Calculated properties

B2 MnPd (No. 221), biaxially strained by +2.4% in the (001) plane / DFT (LDA) (remark: not the ground state) / volume 14.0 Å³/atom [observed: unstrained MnPd (Pm-3m): volume 15.63 Å³/atom (diffraction)]
ordered In0.5Al0.5As (No. 156) / GW (G0W0@r2SCAN) / computed minimum direct band gap 1.536 eV
NaFeClBr3 (P1) / DFT-PBEsol (remark: doubtful) / electron effective mass 8.11 m_e
MnCoIn (No. 107) / DFT (LDA) / magnetization M 1.37 μB/atom